Benchmark for C6H16F6N2OTi (P-1)

Volume: calculated: r2SCAN+rVV10 8.04 Å³/atom | expt.: 8.62 Å³/atom (293 K, diffraction)